DFT results

We ran HSE06+rVV10 on r²SCAN+rVV10 geometries on single In atom on freestanding 1T-SnS₂ monolayer with one S vacancy in the top S layer (remark: not checked against measurements) and found that its ΔE‡ for downward passage through the sheet, relative to the landing site on the upper face is 1.80 eV, its energy barrier for penetration through the sheet from below, measured from the landing site is 2.02 eV and its penetration barrier through the sheet from the most stable site is 1.99 eV. When an O atom (neighbours Ga at 1.80 Å (which has 3 O), Zn at 1.90 Å (4 O), In at 2.12 Å (5 O); 2.81 Å from the defect) at an O vacancy holding one H (charge +1; as H on metal; the missing O was bonded to 2 Ga and 1 Zn; nearest metals Ga at 1.8 Å, Ga at 1.9 Å, Zn at 2.6 Å, Zn at 3.0 Å and Zn at 3.2 Å) in amorphous InGaZnO4 of low density (5.24 g/cm³) is calculated with DFT (r2SCAN) (remark: not checked against measurements; a learned potential made the glass; without the cell's charged background, about 0.2 eV higher per unit of positive charge; with the core hole its sign may differ), the initial-state O 1s binding energy relative to the average for oxygen in the defect-free film is 0.00 eV and the O 1s binding energy shift in the initial-state approximation, relative to the same atom without the defect is 0.42 eV. We ran transition-state theory on HSE06-D3(BJ)//r²SCAN+rVV10 with a ωB97M-V cluster correction on the etch step (*O)3TiF + HF(g) → (*O)2TiF2···*OH (HF adding across the Ti-O back bond; Ti in place of the reacting Si atom) on hydroxylated α-cristobalite SiO₂(101) (4.9 OH/nm², single silanols) (simulation box with 1.63 nm² in-plane area) (remark: r2SCAN+rVV10 missed its lab check on barriers) and found that its log₁₀ of the barrier-crossing rate (s⁻¹ per free site) from the gas phase at 25 °C and 1 Torr is 2.7, its log₁₀ of the barrier-crossing rate (s⁻¹ per free site) from the gas phase at 250 °C and 1 Torr is 2.6, its log₁₀ of the barrier-crossing rate (s⁻¹ per free site) from the gas phase at 600 °C and 1 Torr is 2.6, its log base 10 of the per-second reaction rate constant of the adsorbed species at 25 °C is 6.8, its log base 10 of the per-second reaction rate constant of the adsorbed species at 250 °C is 9.5 and its log base 10 of the per-second reaction rate constant of the adsorbed species at 600 °C is 10.9. We ran CCSD(T)//ωB97X-D3(BJ) on gaseous ScBr (name: scandium monobromide) (remark: not checked against measurements; a ground state's spin is unsure) and found that its vertical IE is 6.54 eV, its adiabatic IP is 6.49 eV, its vertical electron affinity is 1.34 eV and its EA (adiabatic) is 1.40 eV. We ran PBEsol + defect scattering theory on AuAl [P2₁/m, monoclinic] (lattice parameter β = 92 deg) (remark: not checked against measurements; this defect holds the excess only below a site fraction of about 1e-06 at 400 °C) and found that its ρ_0 per at.% excess Al (dilute limit, Au vacancy on the 2e Au site, nearest Al neighbor at 2.59 Å) is 15.0 micro-ohm cm. We ran DFT (r2SCAN) on F in an interstitial site at the coherent twin boundary with (112) twin plane in molybdenum [Im-3m, cubic] and found that its fluorine Bader net charge at the most energetically favourable site within the fault is -0.84 e, its nearest-neighbour distance of F at the lowest-energy site in the fault is 2.084 Å, its fluorine Bader net charge away from the fault (bulk-like site) is -0.82 e, its shortest interatomic distance to F at a site far from the fault is 2.025 Å and its relaxation volume at a bulk-like site far from the fault plane is 11.7 Å3. In the lab, LiCaGe2 (Pnma) shows a = 8.07, b = 3.93, c = 10.77 Å (diffraction, on the paper's own axes). When LiCaGe₂ [Pnma, orthorhombic] (c > a > b) is calculated with DFT (r2SCAN), the lattice parameter a is 8.033 Å, the b-axis length is 3.907 Å and the c is 10.705 Å. We ran r²SCAN on PBEsol geometries on a random distribution of Ru on the Cu sublattice of copper [Fm-3m, cubic] (2.9 for every 100 atomic sites of the perfect crystal) and found that its approximate Cu share of the projected DOS at the Fermi level is 83 % and its approximate Ru share of the projected DOS at the Fermi level is 17 %. When the (-111) TB in monoclinic ZrO₂ is calculated with DFT (r2SCAN) (remark: may depend on the cell's size), the shortest O–O interatomic distance is 2.42 Å, the minimum O–Zr interatomic distance is 2.00 Å and the shortest Zr–Zr interatomic distance is 3.29 Å. When the reaction SiHCl(g) + H* → SiH2Cl* (insertion in a surface bond) at a surface Si atom that is rebonded to a step on Si(001)-(2×1)-H surface with SB steps (rebonded) (slab model with a 4.73 nm² lateral cell) is calculated with r²SCAN+rVV10 (remark: not checked against measurements; other bonds change too; the product isn't quite the equation's), the E(product) − E(separated reactants) is -0.90 eV. When the first transition state in the aqueous cleavage of the Ge-H bond of Ge(SiH3)F2-H (a cluster model of SiGe) by HF (3 further explicit waters, etchant at 1 mol/L, associative path; at this point: Ge-F forms and H transfer) is calculated with B3LYP-D4/C-PCM, the Ge–H_LG distance (LG: leaving group) is 1.527 Å, the magnitude of the imaginary frequency ν‡ is 123 cm⁻¹, the length of the partially formed Ge-F bond is 2.354 Å and the ∠(incoming group···central atom–leaving group) is 81 °. When the elementary step CHC(CH)O* + * → CHC(C)O* + H* on Ru(10-15) is calculated with RPBE//rev-vdW-DF2, the forward activation barrier from the adsorbed reactant is 0.54 eV.